Computed values

formula; symmetry; functional; modulus of rigidity (G) [GPa]; Young modulus [GPa]; experiment
LiMnRhO4; P3121; r²SCAN+U; 64; 167; -
AgIn(SeO4)2; C2/m; r2SCAN; 20; 52; -
ErY3Cu4Ge4; P63mc; r²SCAN+rVV10; 55; 137; -
HfO2 (hafnium oxide); Pa-3; r2SCAN; 112; 294; "HfO2 (P21/c): shear modulus = 109.2 GPa (powder, sonic resonance at room temperature); HfO2 (monoclinic, P21/c): Young's modulus = 240 GPa (298 K)"
Ti6Cr6SnGe5; P-6; r2SCAN; 79; 193; -
Co12Rh3Pt; R3m; r2SCAN; 80; 214; -
Ti5Mn7N2; I-4m2; r2SCAN; 103; 238; -
MnNbO4; I41md; r²SCAN+U; 83; 217; -
FeRu4Si; P-6m2; r2SCAN; 132; 339; -
Mg3VO4; P2/c; r2SCAN; 127; 305; -
TiFeBe4; P63mc; r2SCAN; 149; 323; -
Fe3Ga2; I4/mmm; r2SCAN; 40; 110; -
La2Co3Ni7; Pmma; r2SCAN; 52; 139; -
Li4Co3CrO8; R-3m; r²SCAN+U; 100; 248; -
FeIr8; I4/mmm; r2SCAN; 205; 512; -
Li3Mn8Ga5; Pm-3m; r2SCAN; 43; 106; -